| Crystal | Space group | System | Functional | Result | lab value |
|---|---|---|---|---|---|
| scheelite SrWO4 | I41/a | - | AM05 | computed smallest direct gap 4.451 eV | - |
| cubic antiperovskite SnCa3O | - | (110) in-plane biaxial strain of -0.75% | PBE0 | computed smallest direct gap 1.038 eV | - |
| Pb6H18F2N2Pd | C2/m, #12 | - | r2SCAN+rVV10+SOC | computed smallest direct gap 1.588 eV | - |
| InGa6P4Sb3 | Cm | +1.5% uniaxial strain along [010], other dimensions held | DFT-HSE06 | computed smallest direct gap 0.754 eV; median energy of the optical transitions 4.210 eV | - |
| GaBr2I | C2/m, #12 | under 2 GPa pressure | r2SCAN+D3(BJ) | computed smallest direct gap 3.154 eV | - |
| CaC2 | P-1 | - | DFT (LDA) | computed smallest direct gap 2.295 eV | - |
| Ti2ZrBa3O9 | Amm2, #38 | under 3 GPa pressure | DFT-HSE06 | computed smallest direct gap 3.663 eV | - |
| ZrAl2PbO6 | R32, #155 | - | QSGW | computed smallest direct gap 5.158 eV | - |
| PbHgKCs | Ama2, #40 | - | DFT (LDA) | computed smallest direct gap 0.474 eV | - |
| calcium monoselenide | P6_3/mmc, #194 | - | B1WC | computed smallest direct gap 3.459 eV | CaSe (NaCl structure, Fm-3m): smallest direct gap = 4.9 eV (2 K, at X) |
| Cs6H4ClF | C2/m | - | GW (G₀W₀@r2SCAN) | computed smallest direct gap 5.185 eV | - |
| Al3Ga2BN6 | R3, #146 | - | HSE12s | computed smallest direct gap 4.936 eV | - |
| Pb2SeTe | Pmn2_1, #31 | - | GW (G₀W₀@r2SCAN) | computed smallest direct gap 0.989 eV | PbSe0.5Te0.5 (alloy, Fm-3m): band gap = 0.3 eV (300 K, optical gap) |
| PtSn2S6 | P-3m1, #164 | - | DFT-HSE06 | computed smallest direct gap 2.376 eV | - |
| AuLa2LiO2Te2 | P-4m2, #115 | at the lattice parameters of LiLa2AuO2Se2 | DFT-r2SCAN | computed smallest direct gap 1.678 eV | - |
| rhombohedral YOF | R-3m | - | GW (G₀W₀@PBE) | computed smallest direct gap 6.932 eV | band gap = 7.2 eV (powder) |
| β-germanium(IV) nitride | - | (11-20) in-plane biaxial strain of +1% | DFT-r2SCAN | computed smallest direct gap 2.494 eV | - |
| Na2HPSe4 | P1, #1 | at the lattice parameters of Cu2HPSe4 | GW (G₀W₀@r2SCAN) | computed smallest direct gap 2.951 eV | - |
| Ga5InTe3Se3 | Cm, #8 | - | HSE06+D3(BJ) | computed smallest direct gap 1.699 eV | - |
| LaY4ScO9 | Cm | - | SCAN | computed smallest direct gap 4.287 eV | - |
| sodium metaantimonate | Cmcm, #63 | +1% [010] uniaxial strain | HSE06@PBE | computed smallest direct gap 2.447 eV | unstrained NaSbO3 (ilmenite, R-3): band gap = 3.6 eV |
| SrCu2GeS4 | I-42m, #121 | - | SOGGA11 | computed smallest direct gap 0.638 eV | - |
| AlCsS2 | C2/c, #15 | -2.25% [010] uniaxial strain | PBE0-1/3 | computed smallest direct gap 5.860 eV | - |
| AlKTe2 | Cccm, #66 | - | DD-r2SCANH | computed smallest direct gap 3.223 eV | - |